Computed values

* HfZrAlN$_3$ (hafnium zirconium aluminum nitride) (P3m1): MACE-MPA-0 (machine-learned potential) heat of formation -1.47 eV per atom
* epsilon-InSe: PBE+D3(BJ) (remark: without LO-TO splitting) maximum zone-center phonon frequency (no LO-TO splitting) 225 cm-1 [experimental value: highest zone-centre phonon 226 cm⁻¹ (Raman scattering)]
* ordered In$_{0.75}$Al$_{0.25}$N (R3m): PBEsol D$_{calc}$ 6.250 g/cm³, average nearest-neighbor distance 2.051 angstrom, cell parameter a 3.414 angstrom, unit-cell edge length c 33.76 angstrom, mean Al-site bond distance (CN = 4) 1.996 angstrom
* ordered Mg$_{0.5}$Zn$_{0.5}$Au$_3$ (P4/mmm): PBEsol average DOS within approximately ±0.2 eV of the Fermi level 0.325 states/eV per atom
* Cd$_6$S$_5$Se (Cm), under biaxial strain of +2% in the (001) plane: Stillinger-Weber (force field) ΔE vs. the undeformed cell 7.412 meV/atom, mean in-plane normal stress in the tension-positive convention 2.311 GPa
* GaSe, sheet, +1.5% uniaxial strain along a shortest lattice vector: r²SCAN calculated minimum direct band gap 2.408 eV
* GeSiN$_2$O (Cc): r²SCAN cell parameter a 9.125 angstrom, unit-cell parameter b 5.635 angstrom, unit-cell edge length c 4.985 angstrom, D$_{calc}$ 3.751 g/cm³, average nearest-neighbor distance 1.692 angstrom, interaxial angle β in the conventional cell 90.76 °
* PtNi$_3$Si$_4$ (platinum nickel silicide) (R3), 6 GPa: LDA average DOS within approximately ±0.2 eV of the Fermi level 0.355 states/eV per atom